[r2SCAN, quasi-harmonic to first order] TiVGaC (titanium vanadium gallium carbide) [P-3m1]: direction-averaged linear expansion coefficient α_L(300 K) computed with the r2SCAN functional = 7.9 ×10⁻⁶ K⁻¹, mean α_L (r²SCAN, 300–1000 K) = 9.2 ×10⁻⁶ K⁻¹, thermodynamic Gruneisen parameter γ_th at T = 300 K from the r2SCAN meta-GGA = 1.47, α_V B_T (300 K, r²SCAN) = 3.84 MPa/K, α_a (300 K, r2SCAN) = 9.0 ×10⁻⁶ K⁻¹, linear thermal expansion coefficient along the b axis at 300 K (r2SCAN) = 9.0 ×10⁻⁶ K⁻¹
[r2SCAN, quasi-harmonic to first order] CaCo2Si2 (calcium cobalt silicide) [I4/mmm]: direction-averaged linear expansion coefficient α_L(300 K) computed with the r2SCAN functional = 9.9 ×10⁻⁶ K⁻¹, mean α_L (r²SCAN, 300–1000 K) = 10.9 ×10⁻⁶ K⁻¹, thermodynamic Gruneisen parameter γ_th at T = 300 K from the r2SCAN meta-GGA = 1.38, α_V B_T (300 K, r²SCAN) = 3.36 MPa/K
[r2SCAN, quasi-harmonic to first order] GdGaSn2 [P4/mmm]: direction-averaged linear expansion coefficient α_L(300 K) computed with the r2SCAN functional = 18.2 ×10⁻⁶ K⁻¹, thermodynamic Gruneisen parameter γ_th at T = 300 K from the r2SCAN meta-GGA = 2.03, α_V B_T (300 K, r²SCAN) = 3.47 MPa/K
[r2SCAN, quasi-harmonic to first order] LiAg3O2 [Ibam]: direction-averaged linear expansion coefficient α_L(300 K) computed with the r2SCAN functional = 14.1 ×10⁻⁶ K⁻¹, mean α_L (r²SCAN, 300–1000 K) = 15.8 ×10⁻⁶ K⁻¹, thermodynamic Gruneisen parameter γ_th at T = 300 K from the r2SCAN meta-GGA = 1.26, α_V B_T (300 K, r²SCAN) = 3.21 MPa/K
[r2SCAN, quasi-harmonic to first order] CdAsP [I212121]: direction-averaged linear expansion coefficient α_L(300 K) computed with the r2SCAN functional = 8.5 ×10⁻⁶ K⁻¹, mean α_L (r²SCAN, 300–1000 K) = 9.1 ×10⁻⁶ K⁻¹, thermodynamic Gruneisen parameter γ_th at T = 300 K from the r2SCAN meta-GGA = 0.73, α_V B_T (300 K, r²SCAN) = 1.16 MPa/K, α_a (300 K, r2SCAN) = 7.9 ×10⁻⁶ K⁻¹, linear thermal expansion coefficient along the b axis at 300 K (r2SCAN) = 3.6 ×10⁻⁶ K⁻¹
[r2SCAN, quasi-harmonic to first order] B6As [R-3m]: direction-averaged linear expansion coefficient α_L(300 K) computed with the r2SCAN functional = 3.2 ×10⁻⁶ K⁻¹, mean α_L (r²SCAN, 300–1000 K) = 5.6 ×10⁻⁶ K⁻¹, thermodynamic Gruneisen parameter γ_th at T = 300 K from the r2SCAN meta-GGA = 0.80, α_V B_T (300 K, r²SCAN) = 1.77 MPa/K; vs measured: linear thermal expansion coefficient 5.1 10⁻⁶/K (298 to 1280 K, synchrotron X-ray powder diffraction)
[r2SCAN, quasi-harmonic to first order] fluorite-type NiSi2: direction-averaged linear expansion coefficient α_L(300 K) computed with the r2SCAN functional = 9.9 ×10⁻⁶ K⁻¹, mean α_L (r²SCAN, 300–1000 K) = 11.1 ×10⁻⁶ K⁻¹, thermodynamic Gruneisen parameter γ_th at T = 300 K from the r2SCAN meta-GGA = 1.72, α_V B_T (300 K, r²SCAN) = 4.68 MPa/K; vs measured: linear thermal expansion coefficient 12.06 10⁻⁶/K
[r2SCAN, quasi-harmonic to first order] B2 FeRh [Pm-3m]: direction-averaged linear expansion coefficient α_L(300 K) computed with the r2SCAN functional = 8.9 ×10⁻⁶ K⁻¹, mean α_L (r²SCAN, 300–1000 K) = 9.5 ×10⁻⁶ K⁻¹, thermodynamic Gruneisen parameter γ_th at T = 300 K from the r2SCAN meta-GGA = 1.93, α_V B_T (300 K, r²SCAN) = 5.68 MPa/K; vs measured: linear thermal expansion coefficient 9.5 10⁻⁶/K (295 K, measured value quoted from Ibarra and Algarabel)
[r2SCAN, quasi-harmonic to first order] cubic TaC: direction-averaged linear expansion coefficient α_L(300 K) computed with the r2SCAN functional = 6.0 ×10⁻⁶ K⁻¹, mean α_L (r²SCAN, 300–1000 K) = 7.1 ×10⁻⁶ K⁻¹, thermodynamic Gruneisen parameter γ_th at T = 300 K from the r2SCAN meta-GGA = 2.14, α_V B_T (300 K, r²SCAN) = 5.99 MPa/K; vs measured: linear thermal expansion coefficient 6.29 10⁻⁶/K (293 to 1373 K)
[r2SCAN, quasi-harmonic to first order] HfSiO4 [I4_1/amd]: direction-averaged linear expansion coefficient α_L(300 K) computed with the r2SCAN functional = 2.8 ×10⁻⁶ K⁻¹, mean α_L (r²SCAN, 300–1000 K) = 3.9 ×10⁻⁶ K⁻¹, thermodynamic Gruneisen parameter γ_th at T = 300 K from the r2SCAN meta-GGA = 0.76, α_V B_T (300 K, r²SCAN) = 1.95 MPa/K, α_a (300 K, r2SCAN) = 2.1 ×10⁻⁶ K⁻¹, linear thermal expansion coefficient along the b axis at 300 K (r2SCAN) = 2.1 ×10⁻⁶ K⁻¹; vs measured: linear thermal expansion coefficient 2.77 10⁻⁶/K (polycrystal, 298 K, high-temperature XRD), linear thermal expansion coefficient 3.1 10⁻⁶/K (in the basal plane, 293 to 1293 K)
[r2SCAN, quasi-harmonic to first order] zinc-blende BePo: direction-averaged linear expansion coefficient α_L(300 K) computed with the r2SCAN functional = 9.2 ×10⁻⁶ K⁻¹, mean α_L (r²SCAN, 300–1000 K) = 10.7 ×10⁻⁶ K⁻¹, thermodynamic Gruneisen parameter γ_th at T = 300 K from the r2SCAN meta-GGA = 0.98, α_V B_T (300 K, r²SCAN) = 1.36 MPa/K